Simulation summary

| Compound | Symmetry | System | Theory | Cell volume per atom [Å^3/atom] | lab value |
|---|---|---|---|---|---|
| SiC₃ | Imm2, no. 44 | - | PET-MAD-S 1.6 (machine-learned potential) | 8.0 | - |
| Ge5C3 | P-43m | - | PBE | 14.8 | - |
| ZnSnO₃ | R3m, no. 160 | -1.2% isotropic strain within the (0001) plane | r2SCAN+rVV10 | 11.7 | - |
| Ba₂TiSnO₆ | P4/mmm, no. 123 | - | PBEsol | 13.4 | - |
| SnGeSi₅C₅ | Cm, no. 8 | +2% isotropic strain within the (001) plane | PET-MAD-S 1.6 (machine-learned potential) | 17.8 | - |
| ordered PbTe₀.₅S₀.₅ | R3̄m, no. 166 | +1.5% isotropic strain within the (0001) plane | PET-OMat-S (machine-learned potential) | 31.4 | - |
| CoPdGe₂ | P2₁, no. 4 | - | PET-OMat-S (machine-learned potential) | 14.3 | - |
| MoRu | P4/mmm, no. 123 | - | PBEsol | 14.3 | - |
| antifluorite Li2Te | Fm-3m | at 1.5 GPa | r2SCAN+D3(BJ) | 21.4 | Li2Te (Fm-3m) at ambient pressure: volume = 22.93 Å³/atom (diffraction) |
| Y₇AlN₈ | Cm, no. 8 | - | r2SCAN | 16.4 | - |
| Pd₂InSn | P4/mmm, no. 123 | - | PET-OMat-S (machine-learned potential) | 18.6 | - |
| ordered InP₀.₂As₀.₈ | Cm, no. 8 | -1.5% isotropic strain within the (001) plane | r2SCAN | 27.5 | - |
| HfAuGa | P6̄m2, no. 187 | - | PBE | 18.3 | - |
| La₂NiZnS₆ | R3̄, no. 148 | P = 2 GPa | BLYP | 21.2 | - |
| CuInTe₂ | I4̄2d, no. 122 | - | PBE | 31.3 | volume = 29.33 Å³/atom (diffraction) |
| ScInAl2As4 | P4/mmm | - | PET-OMAD-S (machine-learned potential) | 19.9 | - |
| CoNiSi₄ | P4/mmm, no. 123 | uniaxially strained by +0.75% along [001] | PBE | 13.0 | - |
| Sc2In3YN6 | Cm | - | PET-OMat-S (machine-learned potential) | 12.8 | - |
| ordered Mg₀.₅Zn₀.₅O | Pmma, no. 51 | +2% isotropic strain within the (100) plane | PBE+D3(BJ) | 11.6 | - |
| PrTiO₃ | R3̄c, no. 167 | +2% isotropic strain within the (0001) plane | PET-OMat-S (machine-learned potential) | 12.7 | - |
| ZnGaAlO₄ | R3m, no. 160 | - | LDA | 10.1 | - |
| ordered Mg₀.₅Zn₀.₅Se | P3m1, no. 156 | P3m1 ordered phase, 25% dissimilar pairs | PBEsol | 24.8 | - |
| VReSTe₃ | P3m1, no. 156 | P = 3 GPa | r2SCAN+D3(BJ) | 21.2 | - |
| Cu₂ZnGeTe₄ | I4̄2m, no. 121 | P = 4 GPa | PBEsol | 25.1 | - |